DFT results

With DFT-PBEsol, we obtain for δ-TiH2 [Fm-3m] (-3% biaxial strain in the (001) plane) (remark: doubtful) an electron-phonon resistivity at 300 K of 26 μΩ·cm. In the lab, unstrained TiH2 (Fm-3m) shows a resistivity of 71 μΩ cm (polycrystal, 298 K, AC impedance at 10 Hz).

Calculations on L11 PtCu ((0001) biaxial strain, ε = +1%) with MEAM (force field) yield a volume of 14 Å3/atom.

Calculations on cubic lutetium hydride LuH₂ [Fm3̄m] (constrained to the LaH₂ lattice) with DFT-PBE yield an elastic stiffness constant C44 of 18.81 GPa, a VRH Poisson's ratio of 0.022, a longitudinal sound velocity v_l (polycrystalline) of 2.629 km s⁻¹, a transverse sound velocity v_t of the polycrystalline aggregate of 1.838 km s⁻¹ and a Debye temperature from elastic wave velocities of 240.5 K.

With DFT-PBEsol, we obtain for rhombohedral AlBNAs [R3m] a formation energy of -0.6 eV/atom.